Computed values

Task: estimate the WC result for a CdZnSeTe(11-20) slab (space group R3m) (4.4 Å film).
Answer: γ_surf 0.33 J/m2

Task: estimate the GGA-PBEsol result for ScAuSi (space group P-6m2) (remark: doubtful: the average over energy may be far from the value at the Fermi level itself, and can even change the other way).
Answer: N(E) within ~0.4 eV of EF 0.380 states/eV per atom

Task: estimate the GGA-PBEsol result for stumpflite (PtSb).
Answer: N(E) within ~0.2 eV of EF 0.478 states/eV per atom

When TaAl (phase not stated) is measured, the formation enthalpy is -19.2 kcal/mol (298 K).
Task: estimate the GGA-PBEsol result for TaAl (space group Cmmm) (remark: doubtful: it includes the strain energy of another functional's geometry).
Answer: E_form -0.22 eV atom⁻¹

Q: What does rev-vdW-DF2 give for a sheet of Cr2Cl3Br3 (space group R3) (1 layer)?
A: The total magnetic moment per atom is 0.75 μ_B/atom.

Measurements on ZnS (zincblende, F-43m) find an electron affinity of 3.9 eV.
Task: estimate the LDA result for a 6H-zinc sulfide(10-10) slab (space group P6₃mc) (4.4 Å film).
Answer: E_vac − E_CBM 4.19 eV

Q: What does HSE06 give for Cu_Cd in defect chalcopyrite cadmium gallium telluride (space group I-4) (1 in 5)?
A: The net spin magnetisation per cell is 1 Bohr magnetons and the largest local spin magnetic moment μ_spin is 0.156 Bohr magnetons.

Task: estimate the GGA-PBEsol result for Ti4AuZn (space group C2/m).
Answer: N(E) within ~0.4 eV of EF 0.756 states/eV per atom

Task: estimate the r²SCAN result for PtNi₃Al₄ (space group P4/mmm).
Answer: a-axis lattice constant 2.881 Å and lattice constant c 11.94 Å

Task: estimate the GGA-PBEsol result for a nickel(001) slab (space group Fm-3m) (15.6 Å film).
Answer: N(E) within ~0.2 eV of EF 1.639 states/eV per atom, spin polarization ratio near the Fermi energy -80.19 % and largest local spin magnetic moment μ_spin 0.777 Bohr magnetons

Q: What does GGA-PBE give for Sc_Ta in bcc tantalum (1 in 32)?
A: The N(E) within ~0.4 eV of EF is 1.277 states/eV per atom.

Experiment gives bulk Sn3N4 (Fd-3m) a band gap of 1.6 eV (powder, soft X-ray absorption and emission spectroscopy).
Task: estimate the GGA-PBE result for the (0001) surface of beta-Sn3N4 (space group P63/m) (3.5 Å film).
Answer: calculated VBM–CBM gap 1.14 eV

Q: What does BLYP give for MgCdZnO3 (space group P21/m) (remark: doubtful: it includes the strain energy of another functional's geometry)?
A: The E_form is -1.76 eV atom⁻¹.

Q: What does GGA-PBE give for InAlN2 (space group P3m1) (remark: doubtful: it includes the strain energy of another functional's geometry)?
A: The E_form is -0.50 eV atom⁻¹.

Q: What does TPSS give for a nanosheet of Hf₂ZrS₂Se₄ (space group Cm) (1 layer)?
A: The E_vac − E_CBM is 5.03 eV.

Task: estimate the GGA-PBE result for the (100) surface of Li3AgCl3Br (space group I4mm) (10.3 Å film).
Answer: E_vac − E_CBM 3.20 eV

Task: estimate the BLYP result for a Ti₄C₃N(11-20) slab (space group R-3m) (6.0 Å film).
Answer: calculated VBM–CBM gap 0.00 eV

In experiments on Cd0.5Zn0.5S0.5Se0.5 (wurtzite, P63mc), the band gap is 2.43 eV (film, 300 K, optical transmission).
Q: What does GGA-PBE give for CdZnSSe (space group P3m1) (under -1% of biaxial strain in the (0001) plane (on the ordered crystal's own axes))?
A: The calculated widest DOS gap near the Fermi level EF is 1.072 eV and the calculated energy separation between the highest filled and lowest empty states is 1.072 eV.

Q: What does HSE03 give for a HfPdSi(001) slab (space group Pnma) (3.8 Å film)?
A: The calculated VBM–CBM gap is 0.00 eV.

Experiment gives NbN (phase not stated) a formation enthalpy of -59 kcal/mol (298 K).
Q: What does optB88-vdW give for WC-type NbN (space group P-6m2) (remark: doubtful: it includes the strain energy of another functional's geometry)?
A: The E_form is -1.42 eV atom⁻¹.

Task: estimate the GGA-PBEsol result for neutral V_In in Sc₅In₂N₇ (space group C2/m) (28-atom cell).
Answer: average outward displacement of the defect's nearest neighbors 0.102 Å and largest atomic shift in the host crystal 0.121 Å

Q: What does PET-OMAD-S (machine-learned potential) give for a SnSi₅C₂(010) slab (space group Cm) (7.1 Å film)?
A: The γ_surf is 1.23 J/m2.

Task: estimate the PW91 result for Sc₄AlInN₆ (space group C2/m) (remark: doubtful: it includes the strain energy of another functional's geometry).
Answer: energy relative to the composition-weighted average of Sc₂InN₃ and Sc₂AlN₃ in their Immm forms 9.354 meV atom⁻¹

Experiment gives undoped CrSi2 (P6222) a band gap of 0.3 eV (300 K).
Task: estimate the HSEsol result for neutral V_Cr in C40 chromium disilicide (27-atom cell) (remark: doubtful: the step to a band edge, which was taken from another method's bands, may not hold here).
Answer: calculated widest DOS gap near the Fermi level EF 0.241 eV and calculated energy separation between the highest filled and lowest empty states 0.241 eV

Q: What does GGA-PBEsol give for the (0001) surface of MnFe2 (space group P-3m1) (11.9 Å film) (remark: doubtful)?
A: The workfunction is 4.07 eV.

Task: estimate the HSE06 result for a nanosheet of PbSb₂Te₄.
Answer: E_vac − E_VBM 5.32 eV

Q: What does GGA-PBE give for In_Si in Ge₃Si (space group P3m1) (1 in 9)?
A: The a-axis lattice constant is 4.026 Å, the lattice constant c is 6.635 Å, the avg. dopant–NN distance (4 neighbors) is 2.595 Å and the relative change in volume per atom is 1.357 %.

Task: estimate the GGA-PBEsol result for the (101) surface of SrCo2As2 (space group I4/mmm) (7.4 Å film).
Answer: total magnetic moment per atom 0.00 μ_B/atom

Measurements on undoped RbCl (rocksalt, Fm-3m) find a band gap of 8.2 eV (80 K, direct, Γ15(3/2)-Γ1 interband threshold, optical absorption).
Q: What does PBE0@PBE give for Se_Cl in rubidium chloride (space group Cmmm) (under -1.2% of biaxial strain in the (110) plane, 1 in 16)?
A: The calculated widest DOS gap near the Fermi level EF is 3.336 eV, the calculated energy separation between the highest filled and lowest empty states is 2.398 eV, the net spin magnetisation per cell is 1 Bohr magnetons and the largest local spin magnetic moment μ_spin is 0.343 Bohr magnetons.

Task: estimate the PBE+D3 result for a Ga₄AlP₅(100) slab (space group I-4) (8.7 Å film).
Answer: calculated minimum direct energy gap 1.354 eV

Q: What does GGA-PBE give for Mg_Na in ilmenite-type sodium bismuthate (1 in 6)?
A: The substitution energy E_sub is -1.98 eV.

Task: estimate the MACE-MPA-0 (machine-learned potential) result for a MnRuP₂(010) slab (space group Pmc2₁) (6.1 Å film).
Answer: γ_surf 2.23 J/m2